First-principles data

formula; space group; case; measured; functional; remark; result
rhombohedral Cd5Sn3Se8; R-3m; -; -; PBEsol; -; "single-crystal elastic constant C33 90.58 GPa; single-crystal elastic constant C44 30.26 GPa; ν (Hill average) 0.323; vL (polycrystal) 3.841 km s⁻¹; transverse wave speed cT in a polycrystalline solid 1.964 km s⁻¹; ΘD (elastic) 227.8 K"
cubic Ti6InPb; Pm-3; -; -; r²SCAN; -; "ν (Hill average) 0.327; vL (polycrystal) 5.039 km s⁻¹; transverse wave speed cT in a polycrystalline solid 2.557 km s⁻¹; ΘD (elastic) 324.4 K"
hexagonal YNi2Ge; P63/mmc; -; -; WC; -; average DOS within approximately ±0.2 eV of the Fermi level 0.652 states/eV per atom
orthorhombic Ga5AlN6; Cmmm; under biaxial strain of -2% in the (001) plane; -; MACE-MPA-0 (machine-learned potential); -; "energy difference ΔE with respect to the unstrained lattice 7.467 meV/atom; avg. in-plane stress (+ = tension) -6.616 GPa"
monoclinic W2MoS5Se; Cm; -; -; r²SCAN+D3(BJ); -; formation energy per atom -0.96 eV per atom
L10 AuCu; -; uniaxial [100] strain of -2%; -; r²SCAN; -; wavenumber of the lowest-lying optical phonon at the Brillouin zone centre (negative if imaginary) 138.1 cm-1
cubic LiCaIrH6; F-43m; -; -; r²SCAN+SOC; -; volume per atom 9.6 Å³ per atom
tetragonal LaPt2Al2; P4/mmm; lattice parameters set to LaPt2Zn2 values; -; PBEsol+SOC; -; average DOS within approximately ±0.2 eV of the Fermi level 0.594 states/eV per atom
trigonal ordered HfSeTe0.75S0.25; P3m1; -; -; r²SCAN+D3(BJ); -; "theoretical density 7.317 g/cc; mean NN distance 2.677 angstrom; cell parameter a 7.632 angstrom; lattice parameter c 6.500 angstrom; mean interatomic distance between tellurium and its 3 nearest neighbouring atoms 2.881 angstrom; mean interatomic distance between sulfur and its 3 nearest neighbouring atoms 2.545 angstrom"
orthorhombic ordered SrNiSi2.5Ge0.5; Amm2; -; -; HSE06; -; volume per atom 17.2 Å³ per atom
Zr3Cu2; I4/mmm; -; -; SevenNet-l3i5 (machine-learned potential); -; volume per atom 18.9 Å³ per atom
WMo3; Immm; on the lattice of TiMo3; -; HSE03; -; wavenumber of the lowest-lying optical phonon at the Brillouin zone centre (negative if imaginary) 134.0 cm-1
tetragonal TiNb5Sb2; P-4m2; -; -; PBEsol; -; "single-crystal elastic constant C33 293.6 GPa; single-crystal elastic constant C44 61.34 GPa; ν (Hill average) 0.327; vL (polycrystal) 5.528 km s⁻¹; transverse wave speed cT in a polycrystalline solid 2.803 km s⁻¹; ΘD (elastic) 358.2 K"
orthorhombic ZnSiPSb; I212121; -; -; rSCAN; -; calculated minimum vertical band gap 0.742 eV
trigonal Pb2SrS3; P-3m1; -; -; WC; without LO-TO splitting; ω_max(Γ) 246 cm-1
rhombohedral ordered Ga0.75Al0.25As0.75Sb0.25; R3m; [0001]–[1-100] shear strain: +3.6%; -; r²SCAN; -; "mean NN distance 2.472 angstrom; minimum first-shell coordination distance d_min of Sb 2.558 angstrom; distance from Sb to its farthest first-shell neighbor 2.666 angstrom"
AgGeSb; P213; -; -; PBEsol; -; formation energy per atom 0.21 eV per atom
Hf2GaSb3; P-4m2; at 4.5 GPa; -; HSE06; without LO-TO splitting; ω_max(Γ) 216 cm-1
hexagonal Zr3O; P6322; -; -; r²SCAN; doubtful: the k-mesh, or the interpolation on it, may be too coarse; "phonon-limited resistivity along the c axis at 300 K 72.51 μΩ·cm; e-ph coupling constant 0.832"
tetragonal ZrAgGa5; P4/mmm; -; -; HSE03; -; calculated band gap Eg 0.00 eV
cubic barium fluoride; -; C2/m before relaxation; highest zone-centre phonon = 240.9 cm⁻¹ (fluorite, single crystal, 300 K, Raman spectroscopy); PET-OMAD-S (machine-learned potential); without LO-TO splitting; ω_max(Γ) 236 cm-1
CaGaInS4; P4/nbm; -; -; r²SCAN; without LO-TO splitting; ω_max(Γ) 387 cm-1
InAlBi2; Pmmn; -; -; r²SCAN; -; "average DOS within approximately ±0.2 eV of the Fermi level 0.415 states/eV per atom; Hill-averaged shear modulus GH 21.22 GPa; E_VRH 55.77 GPa; ν (Hill average) 0.314; vL (polycrystal) 3.062 km s⁻¹; transverse wave speed cT in a polycrystalline solid 1.595 km s⁻¹"
trigonal In2NP; P3m1; -; -; LDA; -; volume per atom 19.6 Å³ per atom